Computed values

ZrGeTe4 (space group Cmc21); SCAN; heat of formation -0.56 eV atom⁻¹
AlSb (aluminum antimonide); MS2; G (polycrystalline average) 32.1 GPa; Young's modulus (isotropic average) 80.6 GPa; isotropic Poisson's ratio 0.257; C11 85.4 GPa; C12 40.4 GPa; C13 40.4 GPa [experimental value: shear modulus 31.9 GPa, Young's modulus 83 GPa (polycrystal, 298 K), Poisson's ratio 0.268 (isotropic average of measured elastic constants), C11 89.39 GPa (sphalerite, 300 K, ultrasonic wave propagation), C12 44.3 GPa (cubic ZnS structure)]
chalcopyrite GaCuSe2; revPBE+D3; G (polycrystalline average) 28.7 GPa; Young's modulus (isotropic average) 75.8 GPa; isotropic Poisson's ratio 0.322; C11 94.0 GPa; C12 59.3 GPa; C13 59.5 GPa
NbCsB2O6 (space group Pmn21), r2SCAN-optimized structure; QSGW with the vertex; calculated minimum direct band gap 7.00 eV
A15 GaV3; DFT-r2SCAN; average volume per atom 14.0 Å^3/atom
Li (space group Im-3m); r2SCAN+D3; bulk elastic modulus 14 GPa [experimental value: bulk modulus 11.6 GPa (isothermal)]
full-Heusler TiRu2Si; RPBE; heat of formation -0.85 eV atom⁻¹
C15 Ir2La; vdW-DF-cx; lattice constant a 7.653 Å [experimental value: a = 7.694 Å (single crystal, single-crystal X-ray diffraction)]
Heusler GaMnRu2; vdW-DF2 (remark: in its own antiferromagnetic order); net magnetic moment μ 0.00 μB per atom
shandite-type Sn2Co3S2; r2SCANh; spin moment per Co atom 1.21 Bohr magnetons [experimental value: ordered moment 0.3 μB (rhombohedral shandite, for Co, earlier transport measurements as cited)]
Pd3P2S8 (space group P-3m1), on the r2SCAN+rVV10 structure; HISS; calculated E_g 3.13 eV [experimental value: optical gap 2.2 eV (approximate value)]
rock-salt SrSe (space group Fm-3m), on the r2SCAN+rVV10 structure; DFT-PBEsol (remark: on the structure from r²SCAN+rVV10); high-frequency dielectric constant 5.34 [experimental value: electronic permittivity 4.9 (rock-salt)]